Computed values

r2SCAN meta-GGA gives MnCo2Al (Fm-3m) (+1.2% biaxial strain in the (111) plane) a net magnetic moment μ of 1.05 μB/atom. Experiment gives unstrained MnCo2Al (Fm-3m) a saturation moment per atom of 1.002 μB (polycrystal, 4.2 K, magnetisation at 70 kOe).
r2SCAN meta-GGA gives SrCoS$_2$O$_8$ (C2/m) (lattice parameters set to BaCoS$_2$O$_8$ values) a net magnetic moment μ of 0.25 μB/atom.
GGA-PBEsol predicts that cubic perovskite SrFeO3 (Pm-3m) has a net magnetic moment μ of 0.69 μB/atom. Experimentally, it has a saturation moment per atom of 0.7 μB (in a saturating field, 4 K, pulsed-field magnetization along [111]).
MGGAC gives SnGeMnTe$_4$ (Cm) a net magnetic moment μ of 0.58 μB/atom.
HSE06 hybrid DFT gives CsNdO$_2$ (R$\bar{3}$m) (under 2 GPa pressure) a net magnetic moment μ of 0.75 μB/atom.
GGA-PBEsol predicts that Pb$_2$CrO$_4$ (I4/mmm) has a net magnetic moment μ of 0.29 μB/atom.
r2SCAN+SOC predicts that CrO2 (Pa-3) has a net magnetic moment μ of 0.67 μB/atom. Measurements on CrO2 (P42/mnm) find a saturation moment per atom of 0.677 μB.
PBEsol+SOC gives SrFe$_2$Sb$_2$ (P$\bar{3}$m1) a net magnetic moment μ of 0.96 μB/atom.